{"formula": "AlAsSe3", "sg": "C2/m, #12", "case": "substitutional I on the Se site (ISe) (next to 2 Al and 1 As), 1 in 18", "xc": "LDA", "calculated largest E_g near the Fermi energy [eV]": 0.611, "calculated electronic gap between occupied and empty levels [eV]": 0.000}
{"formula": "AlGeNi (110)", "sg": "F-43m, #216", "case": "3.9 Å film", "xc": "r2SCAN", "remark": "doubtful", "electron work function [eV]": 4.73}
{"formula": "Al4TaTi (010)", "sg": "Cmcm, #63", "case": "18.2 Å film", "xc": "PBEsol", "surface energy γ [J/m2]": 1.94}
{"formula": "Ca3Rh", "sg": "Pnma, #62", "xc": "SevenNet-l3i5 (machine-learned potential)", "remark": "without LO-TO splitting", "maximum zone-center phonon frequency (no LO-TO splitting) [cm-1]": 208}
{"formula": "hexagonal Cr2N", "xc": "r2SCAN", "lattice parameter a [Å]": 4.741, "lattice parameter c [Å]": 4.380, "measured": "a = 4.76, c = 4.438 Å (hexagonal)"}
{"formula": "Bi2Ti4O11", "sg": "C2/m", "case": "V substituting for Ti (site 2 of 2), 1 in 8", "xc": "r2SCAN", "remark": "doubtful: it includes the strain energy of another functional's geometry", "substitution energy E_sub [eV]": 2.20}
{"formula": "AuCuPd2Sn4", "case": "(10-10)-oriented slab, about 11 Å thick, with Pb for the outermost Sn", "xc": "PBEsol", "electron work function [eV]": 3.92}
{"formula": "As2BaNbNi", "sg": "I-4m2, #119", "xc": "PBEsol+DMFT", "largest long-lived d-shell local moment in the paramagnetic state [μB]": 0.269, "instantaneous d-shell moment (maximum over sites) [μB]": 1.761}
{"formula": "Bi2CaPd4 (100)", "sg": "P42/mnm, #136", "case": "12.0 Å film", "xc": "PBEsol", "electron work function [eV]": 3.56}
{"formula": "NaRhS2", "sg": "R-3m", "xc": "HISS", "calculated largest E_g near the Fermi energy [eV]": 2.764, "calculated electronic gap between occupied and empty levels [eV]": 2.764}
{"formula": "C3Cu2S3", "sg": "P-1, #2", "xc": "PBEsol", "formation energy [eV/atom]": 0.03}
{"formula": "Pd9Sb2Zr", "sg": "P4/mmm, #123", "case": "neutral interstitial O (O(i)), 24-atom cell, from the pure elements", "xc": "HSE06", "remark": "doubtful: it includes the strain energy of another functional's geometry", "ΔE_f [eV]": -0.71}
{"formula": "Nb2PtTe6", "sg": "C2/m, #12", "xc": "HSE06", "average DOS within approximately ±0.4 eV of the Fermi level [states/eV per atom]": 0.220}
{"formula": "ordered Hg0.5Zn0.5S (010)", "sg": "Cm, #8", "case": "7.9 Å film", "xc": "GAM", "ionisation energy [eV]": 5.94}
{"formula": "A15 Nb3Si", "case": "substitutional Re on the Nb site (ReNb), 1 in 24", "xc": "r2SCAN", "lattice parameter a [Å]": 5.083, "mean distance between the dopant and its 14 nearest neighbours [Å]": 2.929, "relative change in volume per atom [%]": -0.872}
{"formula": "ordered ZnAs1.25P0.75", "sg": "P1, #1", "xc": "PBEsol", "strong-absorption onset (α = 10 μm⁻¹) [eV]": 1.789, "reflectivity R(λ = 589 nm) [%]": 40.26, "n(589 nm)": 4.264, "extinction coefficient k at 589 nm": 0.918, "n(193 nm)": 1.455, "extinction coefficient k at 193 nm": 2.606}
{"formula": "rhombohedral BaTiO3", "sg": "R3m", "xc": "SevenNet-l3i5 (machine-learned potential)", "volume [Å^3/atom]": 13.6, "measured": "volume = 12.84 Å³/atom (diffraction)"}
{"formula": "SrZnIn2Sn", "sg": "I4mm", "case": "(100) surface, 4.7 Å film", "xc": "HSE06", "remark": "doubtful: it includes the strain energy of another functional's geometry", "surface energy γ [J/m2]": 0.57}
{"formula": "Ca2Ge4IrRh", "sg": "Amm2, #38", "case": "substitutional Al on the Ge site (AlGe) (next to 1 Ge, 2 Ir and 1 Rh), 1 in 16", "xc": "r²SCAN+SOC", "average DOS within approximately ±0.4 eV of the Fermi level [states/eV per atom]": 0.386}
{"formula": "ZrCrNi4", "sg": "F-43m", "case": "Ta substituting for Zr, 1 in 4", "xc": "HSE06", "remark": "not the ground state", "average DOS within approximately ±0.4 eV of the Fermi level [states/eV per atom]": 0.461, "spin polarization P close to the Fermi level [%]": -11.45, "cell spin magnetic moment [μB]": 24.87, "maximum local spin moment [μB]": 3.851}
{"formula": "BaCuBSe3", "sg": "C2/m", "case": "(001) surface, 21.2 Å film", "xc": "HSE06", "surface energy γ [J/m2]": 0.11}
{"formula": "ordered Cd0.875Hg0.125S0.75Te0.25", "sg": "P3m1, #156", "case": "neutral S vacancy (VS) (site 2 of 6), 48-atom cell", "xc": "r2SCAN", "calculated electronic gap between occupied and empty levels [eV]": 0.000}
{"formula": "BaCrCuTe3 (010)", "sg": "P21/m, #11", "case": "4.2 Å film", "xc": "PBEsol", "ionisation energy [eV]": 4.43}
{"formula": "AuGa2La3", "sg": "P4/mmm, #123", "xc": "r2SCAN", "volume [Å^3/atom]": 26.8}